Computed values

Experiment gives In0.5Al0.25Ga0.25P (alloy, F-43m) a band gap of 2.25 eV (disordered alloy, at direct-indirect crossover composition).
Task: estimate the HSE06@PBE result for ordered In$_{0.5}$Al$_{0.25}$Ga$_{0.25}$P (Pm, monoclinic).
Answer: theoretical E$_g$ 1.7 eV

Task: estimate the PW91 result for FeIrNi$_2$ (Fm$\bar{3}$m, cubic) (remark: doubtful).
Answer: electronic DOS in a window of about ±0.2 eV centered on the Fermi energy 1.488 states/eV per atom and mean Fermi speed 2.904 10⁵ m/s

Q: What does PET-OMat-S (machine-learned potential) give for PtMg2 (Fm-3m)?
A: The frequency of the lowest Γ-point optical mode (negative values denote imaginary frequencies) is 187.9 cm-1.

Q: What does DFT (LDA) give for Ge$_3$S$_2$Se (I4/mmm, tetragonal)?
A: The frequency of the lowest Γ-point optical mode (negative values denote imaginary frequencies) is -110.5 cm-1.

Q: What does PBE+D3(BJ) give for NbWMo$_2$S$_8$ (Cm, monoclinic) (pressurized to 1.5 GPa) (remark: doubtful)?
A: The electronic DOS in a window of about ±0.4 eV centered on the Fermi energy is 0.239 states/eV per atom.

Q: What does HSE06@PBE give for Li2TaNbO6 (Fm-3m) (at 2.5 GPa)?
A: The theoretical E$_g$ is 3.9 eV.

Task: estimate the MACE-MPA-0 (machine-learned potential) result for InAlO$_3$ (C2/m, monoclinic).
Answer: V/N 11 Å³ per atom

Q: What does DFT-PBE give for ordered Cs$_{0.5}$Li$_{1.5}$S (P$\bar{3}$m1, trigonal) (under biaxial strain of -1% in the (0001) plane)?
A: The m$_e$* is 0.44 m_0.

Task: estimate the MACE-MPA-0 (machine-learned potential) result for VSiO$_4$ (I4$_1$md, tetragonal).
Answer: G$_{VRH}$ 128.9 GPa, E$_{VRH}$ 329.5 GPa, C$_{11}$ 442.4 GPa, C$_{12}$ 71.62 GPa, C$_{13}$ 176.1 GPa and C$_{33}$ 545.6 GPa

Experiment gives Sn3N4 (γ, spinel, Fd-3m) at ambient pressure a band gap of 1.55 eV.
Q: What does DFT-PBEsol give for Sn$_3$N$_4$ (P6$_3$/m, hexagonal) (P = 20 GPa, initial space group P63/m)?
A: The theoretical direct gap E$_g$,dir is 0.787 eV.

Task: estimate the DFT (LDA) result for SiSn (I-4m2) (at 4 GPa).
Answer: electronic DOS in a window of about ±0.2 eV centered on the Fermi energy 0.397 states/eV per atom and mean Fermi speed 12.51 10⁵ m/s

Task: estimate the DFT-PBEsol result for a two-dimensional crystal of ZrSeTe (uniaxially strained in-plane by -0.8%, normal to a shortest lattice vector) (remark: doubtful).
Answer: E$_{vac}$ − E$_F$ 5.0 eV

Q: What does DFT (LDA) give for perovskite MgGeO3 (Pnma) (-0.5% biaxial strain in the (001) plane) (remark: doubtful)?
A: The harmonic mean of the directional hole effective masses is 1.581 m_0.

Q: What does DFT-PBEsol give for MgZnGeO$_4$ (Imma, orthorhombic) (remark: doubtful)?
A: The harmonic mean of the directional hole effective masses is 2.566 m_0.

Q: What does PBE+D3(BJ) give for ordered WS$_{1.75}$Se$_{0.25}$ (P3m1, trigonal) (sheared by +3.6% between the [1$\bar{1}$00] and [0001] axes) (remark: doubtful: the k-points may have missed a band edge, or a crossing of bands)?
A: The theoretical E$_g$ is 0.8 eV.

Task: estimate the DFT-PBE result for InGaAlP$_3$ (P3m1, trigonal) (under biaxial strain of +2% in the (10$\bar{1}$0) plane).
Answer: V/N 23 Å³ per atom

Q: What does PBE+D3(BJ) give for Ga$_3$P$_2$Sb (P3m1, trigonal)?
A: The bulk modulus B$_0$ is 70 GPa.

Experimentally, unstrained TiAl2 (Cmmm) has a volume of 16.09 Å³/atom (diffraction).
Q: What does EAM (force field) give for h-TiAl$_2$ (under biaxial strain of -3.6% in the (001) plane)?
A: The V/N is 16 Å³ per atom.

Q: What does DFT-PBEsol give for In$_4$O$_4$SSe (Pmmm, orthorhombic) (under biaxial strain of +1% in the (001) plane)?
A: The V/N is 18 Å³ per atom.

As measured, unstrained IrMnSb (C1_b half-Heusler, F-43m) has a saturation moment per atom of 1.27 μB.
Q: What does DFT-PBEsol give for half-Heusler IrMnSb (F-43m) (+0.75% biaxial strain in the (111) plane)?
A: The net magnetization is 1.0 μ_B/atom.

Task: estimate the AM05 result for Ag$_4$CuAl$_5$ (P$\bar{6}$m2, hexagonal) (pressurized to 4.5 GPa).
Answer: theoretical E$_g$ 0.0 eV

Task: estimate the PBE+D2 result for cubic Rb$_2$Te.
Answer: frequency of the lowest Γ-point optical mode (negative values denote imaginary frequencies) 80.77 cm-1, orientationally averaged electronic relative permittivity ε$_r$,∞ 3.475, directionally averaged long-wavelength refractive index 1.864 and birefringence (n$_e$ − n$_o$) 0.000

Task: estimate the DFT-PBEsol result for Cs$_2$CuScBr$_6$ (P4/mmm, tetragonal).
Answer: theoretical density 4.656 g cm⁻³, mean NN distance 2.806 Å, unit-cell edge length a 5.249 Å, c 11.05 Å and average distance from the Sc site to its 6 nearest neighbors 2.614 Å

Task: estimate the DFT-PBEsol result for AlB2-type ScB$_2$ (ε = -1.5% along [1$\bar{1}$00], all other strain components zero).
Answer: electronic DOS in a window of about ±0.2 eV centered on the Fermi energy 0.307 states/eV per atom, mean Fermi speed 6.103 10⁵ m/s, strain-induced change in total energy 4.101 meV atom⁻¹ and uniaxial stress (tension positive) -8.107 GPa

Q: What does DFT-r2SCAN give for ZrMoN2 (P-3m1) (-2% uniaxial strain along [1-100])?
A: The theoretical E$_g$ is 0.0 eV.

Task: estimate the vdW-DF-cx result for Cs$_2$Au$_4$CdS$_4$ (Ibam, orthorhombic).
Answer: harmonic mean of the directional hole effective masses 1.683 m_0

Task: estimate the DFT-PBEsol result for Hg$_2$MgHfSe$_4$ (P$\bar{3}$m1, trigonal).
Answer: electronic DOS in a window of about ±0.2 eV centered on the Fermi energy 0.499 states/eV per atom

Task: estimate the DFT-PBEsol result for ZnCdAsCl (P$\bar{6}$m2, hexagonal).
Answer: ΔE$_f$ -0.2 eV per atom

Measurements on RbInS2 (C2/c) find a volume of 29.33 Å³/atom (diffraction).
Task: estimate the DFT-PBEsol result for RbInS$_2$ (I$\bar{4}$2d, tetragonal).
Answer: V/N 30 Å³ per atom

Q: What does DFT-PBEsol give for a sheet of Zr2Se3Te?
A: The theoretical E$_g$ is 0.2 eV.

When SnO2 (P42/mnm) is measured, the volume is 11.91 Å³/atom (diffraction).
Task: estimate the PET-OMat-S+D3(BJ) (machine-learned potential) result for SnO2 (P42/nmc).
Answer: V/N 12 Å³ per atom

Task: estimate the PBE+D3(BJ) result for NbWS$_4$ (P$\bar{6}$m2, hexagonal) (under biaxial strain of +0.5% in the (0001) plane).
Answer: V/N 18 Å³ per atom